BeAl2Te3Se in P1, +1.5% uniaxial strain along [100]; r2SCAN; total (electronic + ionic) dielectric constant 9.0
ZrNi2P2 in I4/mmm, No. 139, (100) in-plane biaxial strain of +0.5%; PBEsol; minimum optical phonon frequency ω_min at the Γ point (imaginary modes negative) 155.0 1/cm
Sn2TiS3Se3 in P3m1, No. 156, P = 2 GPa; rVV10; minimum optical phonon frequency ω_min at the Γ point (imaginary modes negative) 25.04 1/cm
rocksalt CaTe, (001) in-plane biaxial strain of -1.2%; PBEsol0; calculated minimum direct band gap 4.123 eV
CuC2NH2Br in P-1, No. 2; rVV10; average volume per atom 13.6 Å³ per atom; vs experiment: volume = 13.89 Å³/atom (120 K, diffraction)
PdZnF6 in R-3; PBEsol; calculated minimum direct band gap 1.651 eV
La2ZnCd in Pmm2; SOGGA; average volume per atom 25.5 Å³ per atom
Y2GaSb4 in P-4m2, No. 115; r2SCAN; phonon resistivity ρ_ph perpendicular to c at T = 300 K 25.61 μΩ cm; c-axis ρ_e-ph at 300 K 220.4 μΩ cm; electron-phonon mass enhancement parameter λ 0.999; electronic mean free path at T = 300 K 8.171 nm
PdPtZn10 in C2/m, No. 12; r2SCAN+SOC; ΔH_f -0.24 eV atom⁻¹
SrPdAuSi2 in I-4m2, No. 119; PBEsol; density of states N(E) averaged over approximately E_F ± 0.2 eV 0.448 states/eV per atom; Voigt–Reuss–Hill shear modulus 47.19 GPa; VRH-averaged elastic modulus E 123.0 GPa; elastic constant C11 170.1 GPa; elastic constant C12 52.06 GPa; elastic constant C13 80.92 GPa
Zr3GaN in Cmcm, No. 63; HSE06; density of states N(E) averaged over approximately E_F ± 0.4 eV 0.417 states/eV per atom
BaCaAg2As2 in P-3m1, No. 164; LDA+SOC; average volume per atom 23.0 Å³ per atom
BaFeAsO6 in P312, No. 149; r2SCAN+rVV10 (remark: not the ground state); average volume per atom 13.3 Å³ per atom
Sc2Ti4C3 in C2/m, No. 12, using the Zr4Sc2C3 cell parameters; HSE06; density of states N(E) averaged over approximately E_F ± 0.2 eV 0.503 states/eV per atom
Nb3Ru in Fm-3m, No. 225; r2SCAN; unit cell dimension a 6.431 angstrom; crystallographic density D_x 9.482 g/cm^3; mean distance to the closest neighbouring atom 2.785 angstrom; shortest Nb nearest-neighbour distance 2.785 angstrom; longest Nb–neighbour distance in the first coordination sphere 2.785 angstrom
Mg5ZnO6 in P-6m2, No. 187, (11-20) in-plane biaxial strain of -1%; DD-r2SCANH; calculated energy gap 6.04 eV
Pd3Cu2 in R-3m, No. 166, P = 8 GPa; PBEsol; minimum optical phonon frequency ω_min at the Γ point (imaginary modes negative) 65.82 1/cm
ordered Sc0.5Al0.5N in P3m1, No. 156; HSE06; calculated energy gap 4.30 eV
FeN2 in Pnnm, No. 58, using the RuN2 cell parameters; SCAN+rVV10; net magnetization 0.78 Bohr magnetons per atom
Sc2InN3 in P-3m1, No. 164, +1% uniaxial deformation along [0001]; r2SCAN; unit cell dimension a 3.234 angstrom; c-axis length 7.917 angstrom; crystallographic density D_x 5.715 g/cm^3; mean distance to the closest neighbouring atom 2.270 angstrom; shortest In nearest-neighbour distance 2.324 angstrom; longest In–neighbour distance in the first coordination sphere 2.324 angstrom
VCr3W2 in Amm2, No. 38; SevenNet-0 (machine-learned potential); ΔH_f -0.14 eV atom⁻¹
defect chalcopyrite MnGa2S4, (001) in-plane biaxial strain of -3%; r2SCAN+rVV10; net magnetization 0.71 Bohr magnetons per atom
ordered Al2Se1.5S1.5 in Cm, No. 8, -0.5% uniaxial deformation along [001]; rVV10; E_strained − E_unstrained 0.160 meV atom⁻¹; tension-positive uniaxial stress -0.463 GPa
HfPdAgSn in F-43m, on the lattice of HfPdAgAl; r2SCAN; density of states N(E) averaged over approximately E_F ± 0.2 eV 0.305 states/eV per atom; average electron speed at the Fermi level 7.579 10⁵ m/s
TiPtSi in P-62m, No. 189; PET-OMAD-S (machine-learned potential); Voigt–Reuss–Hill shear modulus 86.06 GPa; VRH-averaged elastic modulus E 223.9 GPa; relative total energy (Pnma phase taken as zero) 50.88 meV atom⁻¹; ν_H 0.300; polycrystalline longitudinal sound velocity 5.423 km s⁻¹; transverse elastic wave velocity in the polycrystal 2.896 km s⁻¹
ZrPtS2Te2 in P3m1; r2SCAN+rVV10; minimum optical phonon frequency ω_min at the Γ point (imaginary modes negative) 21.37 1/cm
TaNb3AsBi3 in Pmm2, No. 25, -2.4% uniaxial deformation along [010]; optPBE-vdW; density of states N(E) averaged over approximately E_F ± 0.2 eV 0.325 states/eV per atom; E_strained − E_unstrained 3.801 meV atom⁻¹; tension-positive uniaxial stress -2.139 GPa
Sn3S3Se2Te in R3; PET-OMAD-S+D3(BJ) (machine-learned potential) (remark: doubtful: it relaxed to a cell whose proportions differ from the given one's by over 8%); elastic constant C44 14.67 GPa; ν_H 0.309
Al2SiS in I-42d, No. 122; r2SCAN; directionally averaged hole effective mass (harmonic mean) 0.597 m_0
SrInN in P4/nmm, No. 129; r2SCAN+rVV10; ΔH_f -0.65 eV atom⁻¹
Z phase (NbCrN); LDA; average volume per atom 10.9 Å³ per atom; vs experiment: volume = 11.36 Å³/atom (diffraction)
SrLu2S2H4 in I4/mmm, -0.5% uniaxial strain along [100]; AM05; average volume per atom 14.1 Å³ per atom